Simulation summary

PET-OMat-S (machine-learned potential) gives CdSiN2 (I-42d) (pressure: 15 GPa) a volume of 11.2 Å3/atom.
DFT (PBEsol) predicts that Hf2TiSiO8 (I-4m2) (pressure: 9 GPa) has a volume of 11.0 Å3/atom.
r2SCAN+D3(BJ) gives AsOF (Pna21) (+3% uniaxial strain along [001]) a volume of 16.9 Å3/atom.
r2SCAN meta-GGA predicts that Fe2Co4NiPtB4 (Amm2) has a volume of 9.3 Å3/atom.
TM gives Al2B3N5 (Imm2) (-2% biaxial strain in the (001) plane) a volume of 7.4 Å3/atom.
PET-OMat-S (machine-learned potential) gives ScPtAu (I4mm) a volume of 18.0 Å3/atom.
rev-vdW-DF2 predicts that Hg2Zn3S4Se (Imm2) has a volume of 23.2 Å3/atom.
EAM (force field) predicts that W3Pt6CoCu2 (Cmmm) has a volume of 14.7 Å3/atom.
PET-OMat-S (machine-learned potential) predicts that Ag3VTe4 (P-43m) ((110) plane strained biaxially by -2%) has a volume of 33.7 Å3/atom.
r2SCAN meta-GGA gives SrHN (I4mm) a volume of 14.3 Å3/atom.
When V3Te4 (C2/m) is measured, the volume is 22.29 Å³/atom (diffraction). r2SCAN+SOC predicts that V3Te4 (P63/m) has a volume of 23.5 Å3/atom.
r2SCAN meta-GGA gives LiRuCl6 (R-3) (remark: not the ground state) a volume of 22.6 Å3/atom.
r2SCAN meta-GGA predicts that LaIn2BiTeS3 (Pm) has a volume of 30.3 Å3/atom.
HSE06 hybrid DFT gives AlB3P2As2 (P3m1) ((0001) plane strained biaxially by +1%) a volume of 14.8 Å3/atom.
r2SCAN meta-GGA predicts that orthorhombic copper germanide ((001) plane strained biaxially by -0.75%) has a volume of 12.3 Å3/atom.
r2SCAN meta-GGA predicts that ScInN2 (Pmmn) (pressure: 4 GPa) has a volume of 11.8 Å3/atom.
r2SCAN meta-GGA predicts that Y2SeH4 (R-3m) has a volume of 12.6 Å3/atom.
mBEEF gives Mn2RhIn (F-43m) (remark: not the ground state) a volume of 15.8 Å3/atom.
TM predicts that Zn3Ir (I4/mmm) has a volume of 13.4 Å3/atom.
r2SCAN+SOC gives K4PdPtH4 (Cmmm) a volume of 20.5 Å3/atom.
DFT (PBEsol) gives PtAuAl4 (P4/mmm) a volume of 17.6 Å3/atom.
Experiment gives SnBr4 (P21/c) a volume of 38.96 Å³/atom (diffraction). PBEsol+D3 gives SnBr4 (I-42m) a volume of 32.3 Å3/atom.
DFT (PBEsol) gives Y2Co2RhGe (C2/m) a volume of 15.9 Å3/atom.
HSE06 hybrid DFT predicts that TiPd3Zn2 (P4/mmm) has a volume of 14.6 Å3/atom.